Simulation summary

With band alignment in G0W0 (on r²SCAN's bands), we obtain for the Ta₃Sb₅O₁₅ (100) surface [#30] (remark: a learned potential puts a cut that couldn't be used 0.09 J/m² lower; the crystal distorts in a learned potential) a G0W0 ionization potential of the most stable surface of 5.82 eV and an electron affinity from one-shot GW of 2.19 eV.

With a hybrid's calculation of manganese's light (HSE06 ΔSCF on r²SCAN+U's structure, scaled to measurement), we obtain for SnTi₃Ca₄Si₄O₂₀ [#2] a photon energy of Mn(II) emission of 1.964 eV.

With the RPA on the rivals' mixture (on r²SCAN's orbitals), we obtain for BeHgS₂ [#122] a RPA energy relative to competing phases of 44 meV/atom.

Calculations on the Ga₅Ca (112̄0) surface [#191] with DFT-LDA yield a workfunction of 3.58 eV.

Calculations on Dy₂BaTe₄ [#62] with the study of doping limits (r²SCAN, against HSE06's band edges) yield an n-type doping limit (E_CBM − EF) of -0.755 eV and a p-type Fermi-level pinning energy above the valence-band maximum of -0.55 eV.

With r²SCAN, we obtain for the (10-10) surface of YAuO2 [P63/mmc] an ionization energy of 5.60 eV.

Calculations on SnPd₆Sb [#123] with r²SCAN yield a volume per atom of 16.1 Å³ per atom.

Calculations on AuMgO₂ [#65] with r²SCAN yield a volume per atom of 12.0 Å³ per atom.

With the study of adsorption in HSE06 (starting from r²SCAN's structures), we obtain for the IrNiSi (210) surface [#62] a hybrid-DFT (HSE06) adsorption energy for *H of -0.76 eV, a CO adsorption energy (HSE06) of -2.181 eV and an atomic hydrogen adsorption energy minus CO adsorption energy with the HSE06 hybrid functional of 1.42 eV.

With HSE, we obtain for MgNa₂GeO₄ [#82] a volume per atom of 13.3 Å³ per atom.

Calculations on the Mg₄Sb₂O₉ (112̄2) surface [#165] with r²SCAN+rVV10 (remark: may be polar) yield a surface formation energy of 2.20 J m-2.

Calculations on RuMo₂B₂ [#58] with r²SCAN yield a G of 166 GPa and a modulus of elasticity of 424 GPa.

With RPA, on RPBE's structures, we obtain for the Pd₂SrSi₂ (112) surface [#139] a CO adsorption energy E_ads calculated within the random-phase approximation (RPA) of -0.26 eV.

With r²SCAN+rVV10, we obtain for CdMgGe₂P₄ [#82] a computed VBM–CBM gap of 1.71 eV.

With HSE, we obtain for AlGeO₃ [#162] a computed VBM–CBM gap of 4.99 eV.

With r²SCAN+rVV10, we obtain for Y₂S₃ (yttrium sulfide) [#166] an energy of exfoliation of 15.4 meV/Å^2.

Calculations on a single sulfur impurity atom in Hf₃ScN₄ [#221] with r²SCAN yield a ΔH_sol(S on N site) of -0.65 eV, a heat of solution of sulfur on the nitrogen sublattice at the solubility limit of 2.46 eV and a relaxation volume of S on the N site of 10.8 Å³.

Calculations on HfTiC [C2/m] (pair: Hf Ti) with a learned potential, in random cells that it relaxed and DFT didn't yield a MLIP ordering energy (MLIP-relaxed cells, no DFT relaxation) of -12 meV/atom.

With r²SCAN, we obtain for RuCuO₄ [#14] a site magnetic moment (max.) of 0.75 μ_B, a saturation magnetization of 0.00 T, an abs(P(EF)) of 0.00 % and an energy by which FM order is favored over the best competing order of -30 meV per magnetic atom.

Calculations on TiCoBi [F-43m] with r²SCAN+rVV10 yield a G of 64 GPa and a modulus of elasticity of 167 GPa.

Calculations on ZrHf₂C₂ [#166] with r²SCAN yield a crystallographic density Dx of 10.32 g/cm3, an energy above the convex hull of competing phases of 46 meV/atom, an E_coh per atom of 7.63 eV per atom and a N(EF) of 0.49 per eV per atom.

Calculations on the CuYSe₂ (102) surface [#14] with r²SCAN yield a surface formation energy of 0.39 J m-2.

Calculations on the Al₅Ni₂La (100) surface [#71] (non-spin-polarized) with r²SCAN yield a surface formation energy of 1.58 J m-2.

Calculations on Fe₄TmGe₂ [#136] with r²SCAN yield a formation energy per atom of -0.27 eV per atom.